Simulation summary

InAl5N6 in P3m1 was studied in HSE06, where its theoretical largest spacing between adjacent energy levels near the Fermi level equals 2.629 eV and its theoretical energy of the lowest unoccupied state relative to the highest occupied state equals 2.629 eV.
Neutral S on the Sn site (SSn) (site 3 of 3) in Sn2S3Se in No. 2 (24-atom cell) was studied in HSE03, where its theoretical largest spacing between adjacent energy levels near the Fermi level equals 1.215 eV and its theoretical energy of the lowest unoccupied state relative to the highest occupied state equals 1.215 eV.
GeSi2N4 in Cc was studied in WC, where its theoretical largest spacing between adjacent energy levels near the Fermi level equals 3.402 eV and its theoretical energy of the lowest unoccupied state relative to the highest occupied state equals 3.402 eV.
Within PBEsol, a neutral O-site vacancy (VO) (site 4 of 6) in zinc indium aluminum oxide (Zn3InAlO6) in No. 160 (33-atom cell) is found to have a theoretical largest spacing between adjacent energy levels near the Fermi level of 0.262 eV and a theoretical energy of the lowest unoccupied state relative to the highest occupied state of 0.221 eV.
In the lab, undoped AlN (P63mc) shows a band gap of 6.0 eV (direct). Substitutional O on the N site (ON) in aluminum nitride (AlN) (under +0.75% of biaxial strain in the (0001) plane, 1 in 18) was studied in PBE+D3, where its theoretical largest spacing between adjacent energy levels near the Fermi level equals 3.660 eV and its theoretical energy of the lowest unoccupied state relative to the highest occupied state equals 0.000 eV.
In the lab, undoped MnO (Fm-3m) shows a band gap of 4.1 eV (powder, O K-edge x-ray emission and absorption). A neutral Li interstitial in MnO in R-3m (28-atom cell) was studied in PBEsol, where its theoretical largest spacing between adjacent energy levels near the Fermi level equals 0.600 eV and its theoretical energy of the lowest unoccupied state relative to the highest occupied state equals 0.000 eV.
Within HSE06@PBE, Zn5S3Se2 in No. 8 is found to have a theoretical largest spacing between adjacent energy levels near the Fermi level of 2.433 eV and a theoretical energy of the lowest unoccupied state relative to the highest occupied state of 2.433 eV.
W2Mo2S7Se in P3m1 was studied in HSE06@PBE, where its theoretical largest spacing between adjacent energy levels near the Fermi level equals 1.298 eV and its theoretical energy of the lowest unoccupied state relative to the highest occupied state equals 1.298 eV.
Experiment gives undoped ZnTe (F-43m) a band gap of 2.26 eV (bulk). Cd substituting for Zn in ZnTe in F-43m (1 in 16) was studied in HSE06, where its theoretical largest spacing between adjacent energy levels near the Fermi level equals 1.993 eV and its theoretical energy of the lowest unoccupied state relative to the highest occupied state equals 1.993 eV.
A neutral S-site vacancy (VS) (site 3 of 7) in W4SeS7 in No. 8 (24-atom cell) was studied in PBE, where its theoretical largest spacing between adjacent energy levels near the Fermi level equals 0.350 eV and its theoretical energy of the lowest unoccupied state relative to the highest occupied state equals 0.350 eV.
Substitutional P on the O site (PO) (site 1 of 3) in potassium lanthanum titanium oxide (KLaTi2O6) in No. 38 (8.33% P) was studied in r2SCAN, where its theoretical largest spacing between adjacent energy levels near the Fermi level equals 0.455 eV and its theoretical energy of the lowest unoccupied state relative to the highest occupied state equals 0.455 eV.
In the lab, Sr2ZnMoO6 (I4/m) shows a band gap of 2.7 eV (powder, diffuse reflectance). Sr2ZnMoO6 in I4/m was studied in HSE06, where its theoretical largest spacing between adjacent energy levels near the Fermi level equals 3.597 eV and its theoretical energy of the lowest unoccupied state relative to the highest occupied state equals 3.597 eV.
When undoped InGaS3 (P61) is measured, the band gap is 2.73 eV (imaging spectroscopic ellipsometry). Substitutional Pb on the In site (PbIn) (4-fold site) in indium gallium sulfide (InGaS3) in No. 1 (1 in 6) was studied in r2SCAN, where its theoretical largest spacing between adjacent energy levels near the Fermi level equals 0.377 eV and its theoretical energy of the lowest unoccupied state relative to the highest occupied state equals 0.091 eV.
Within PBEsol+D3, a neutral Zn-site vacancy (VZn) (site 2 of 3) in Zn6STe5 in No. 115 (24-atom cell) is found to have a theoretical largest spacing between adjacent energy levels near the Fermi level of 1.154 eV and a theoretical energy of the lowest unoccupied state relative to the highest occupied state of 0.000 eV.
Experimentally, undoped WS2 (3R, R3m) has an optical gap of 2.07 eV. Within HSE06, Cr substituting for W in 3R-WS2 in R3m (1 in 16) (remark: doubtful) is found to have a theoretical largest spacing between adjacent energy levels near the Fermi level of 1.227 eV and a theoretical energy of the lowest unoccupied state relative to the highest occupied state of 1.227 eV.
Within LDA, N substituting for O (site 2 of 4) in MgAl2O4 in R3m (1 in 16) is found to have a theoretical largest spacing between adjacent energy levels near the Fermi level of 3.214 eV and a theoretical energy of the lowest unoccupied state relative to the highest occupied state of 0.000 eV.
A neutral Si-site vacancy (VSi) (site 1 of 2) in GeSi3O8 in No. 65 (24-atom cell) was studied in PBEsol (remark: doubtful: the moment doesn't fit the electron count, so bands are partly filled on this k-mesh), where its theoretical largest spacing between adjacent energy levels near the Fermi level equals 3.702 eV and its theoretical energy of the lowest unoccupied state relative to the highest occupied state equals 0.000 eV.
Within PBE0@PBE, WMoSTe3 in No. 156 is found to have a theoretical largest spacing between adjacent energy levels near the Fermi level of 1.530 eV and a theoretical energy of the lowest unoccupied state relative to the highest occupied state of 1.530 eV.
Experimentally, undoped ZnS (4H, P63mc) has a band gap of 3.85 eV. Within HSE06, a neutral native S interstitial (S_i) in 4H-ZnS (32-atom cell) is found to have a theoretical largest spacing between adjacent energy levels near the Fermi level of 2.525 eV and a theoretical energy of the lowest unoccupied state relative to the highest occupied state of 2.525 eV.
Within HSE06@PBE, lithium tantalum oxide (Li5TaO5) in No. 12 is found to have a theoretical largest spacing between adjacent energy levels near the Fermi level of 5.709 eV and a theoretical energy of the lowest unoccupied state relative to the highest occupied state of 5.709 eV.
Experiment gives undoped Al2O3 (θ, C2/m) a band gap of 7.4 eV. Within PBE, substitutional Zr on the Al site (ZrAl) (4-fold site) in theta-Al2O3 in No. 12 (1 in 12) is found to have a theoretical largest spacing between adjacent energy levels near the Fermi level of 3.594 eV and a theoretical energy of the lowest unoccupied state relative to the highest occupied state of 0.434 eV.
tungsten molybdenum oxide (WMoO4) in No. 187 was studied in PBE0, where its theoretical largest spacing between adjacent energy levels near the Fermi level equals 1.625 eV and its theoretical energy of the lowest unoccupied state relative to the highest occupied state equals 1.625 eV.
Experiment gives LiI (P63mc) an optical gap of 6.12 eV (film, exciton spectrum). Substitutional S on the I site (SI) in wurtzite LiI (1 in 18) was studied in PBE0, where its theoretical largest spacing between adjacent energy levels near the Fermi level equals 4.038 eV, its theoretical energy of the lowest unoccupied state relative to the highest occupied state equals 2.037 eV, its net spin magnetization integrated over the cell equals 1 Bohr magnetons and its maximum site-projected spin moment equals 0.478 Bohr magnetons.
Within r2SCAN+D3(BJ), SnPtS2Se2 in No. 156 is found to have a theoretical largest spacing between adjacent energy levels near the Fermi level of 0.649 eV and a theoretical energy of the lowest unoccupied state relative to the highest occupied state of 0.649 eV.